{"compound": "In2O3", "space_group": "Pbcn", "method": "r2SCAN", "bulk modulus [GPa]": 183, "measured": "In2O3 (Ia-3): bulk modulus 184 GPa (powder, synchrotron XRD in diamond anvil cell at room temperature)"}
{"compound": "(110)-oriented GaAlN₂ surface", "space_group": "Pna2₁", "method": "r2SCAN+rVV10", "surface energy [J/m2]": 2.4}
{"compound": "(101̄0)-oriented Hf₉W₄Se surface", "space_group": "P6₃/mmc", "method": "r2SCAN", "surface energy [J/m2]": 1.8}
{"compound": "Li₃Ag₉Te₂", "space_group": "P2₁/m", "system": "neutral vacant Li site (VLi), Li-rich", "method": "r2SCAN", "remark": "relaxed again into space group P4/nmm", "formation energy [eV]": 1.4}